First-principles data

Formula, Space group, System, Functional, Remark, Result, observed
A15 V3Ga, Pm-3n, -, PBEsol, doubtful, mean density of states in a window of roughly ±0.4 eV centred on EF 1.491 states/eV per atom; near-EF spin polarization -4.20 %, -
SnPtS2Se2, C2/m, "nanosheet, 1L", HSE06@PBE, -, CBM depth below vacuum 4.48 eV, -
AlGa2BNP3, Pm, -, PBE, -, computed bandgap energy 0.00 eV, -
yttrium orthoaluminate, R-3c, -, r²SCAN, doubtful: it includes the strain energy of another functional's geometry, formation energy per atom -3.67 eV per atom, "YAlO3 (perovskite, Pnma): formation enthalpy -1813.4 kJ/mol (298 K)"
CuPt-ordered In2AsSb, R3m, "Si substituting for Sb, 1 in 7", PBE, -, mean density of states in a window of roughly ±0.4 eV centred on EF 0.152 states/eV per atom, -
GaB2N2As, Cm, "(010) surface, thickness t = 6.0 Å", LDA, "doubtful: the cells may differ in a second way, such as a distortion that only some of them made, so their differences needn't come from the stated change", E_vac − E_VBM 5.52 eV, -
Nb2WMo2, Fmm2, "(010) surface, thickness t = 9.1 Å", PBE, -, surface energy σ 2.63 J/m², -
HfZrH4, Imma, "neutral O interstitial, 24-atom host supercell", r²SCAN, -, mean density of states in a window of roughly ±0.4 eV centred on EF 0.225 states/eV per atom, -
cesium oxide, -, "(11-20) surface slab, ~8 Å thick", HSE06@PBE, -, E_vac − E_VBM 3.13 eV, -
barium titanate, Pm, "neutral vacancy on the O sublattice (next to 2 Ti), (001)-oriented, in-plane biaxial strain of -1%, supercell size 30 atoms", WC, "doubtful: the moment doesn't fit the electron count, so bands are partly filled on this k-mesh", net μ_spin per cell 1.429 Bohr magnetons; highest spin moment of any atom 0.378 Bohr magnetons, -
Li2HCl, R-3m, "(10-10) surface, thickness t = 6.7 Å", HSE06@PBE, -, computed bandgap energy 3.97 eV, -
ZnHgSeTe, Pmm2, "neutral vacancy on the Se sublattice, +0.5% equibiaxial strain parallel to (100) ({100} of the underlying tetragonal lattice), 32-atom simulation cell, pure elements as reservoirs", vdW-DF-cx, doubtful: it includes the strain energy of another functional's geometry, ΔEf 2.63 eV, -
Fe9In2GeC3, P-3m1, -, PBEsol, -, magnetic moment per atom 0.56 μ_B/atom, -
YScN2, C2/m, -, PET-MAD-S 1.6 (machine-learned potential), -, volume per atom 13.1 A^3/atom, -
TiSn2S3Se3, P3m1, "neutral S-on-Sn antisite defect (site 1 of 2), 36-atom host supercell", HSE03, -, computed largest Eg near the Fermi energy 0.783 eV; computed E_LUMO − E_HOMO 0.783 eV, -
Zn2SSe, P63mc, -, r²SCAN, -, unit-cell edge length a 3.904 Å; lattice parameter c 12.80 Å, -
Mo2Se3Te, P3m1, "neutral Te self-interstitial, 24-atom simulation cell, with respect to the elemental phases", vdW-DF-cx, doubtful: it includes the strain energy of another functional's geometry, ΔEf 4.33 eV, -
Al5InTe3Se3, -, nanosheet, PBEsol, doubtful, CBM depth below vacuum 3.95 eV, -
GeSi2N4, Imma, "neutral Si-on-Ge antisite defect, 28-atom simulation cell, with respect to the elemental phases", SevenNet-0 (machine-learned potential), -, ΔEf -2.58 eV, -
Pd6SiGe2, P-6, -, PBEsol, -, formation energy per atom -0.64 eV per atom, -
W3Mo, Cmmm, "Cr substituting for Mo, 25% Cr", PBE, -, unit-cell edge length a 3.163 Å; unit-cell edge length b 4.473 Å; lattice parameter c 8.949 Å; mean dopant–neighbour distance over the 8 closest atoms 2.723 Å; change in average atomic volume -1.403 %, -
Mg4I5Br3, Cm, -, PBE+D3(BJ), -, bulk modulus 18 GPa, -
Ta2VB6, R-3m, "Fe substituting for vanadium, on 1 of 4 sublattice sites", PBE, -, energy of substitution 1.92 eV, -
MoW3S8, R3m, -, PBEsol, -, computed lowest direct bandgap 1.756 eV, "Mo0.25W0.75S2 (alloy, P63/mmc): optical gap 1.9 eV (1 layer, reflectance contrast at room temperature)"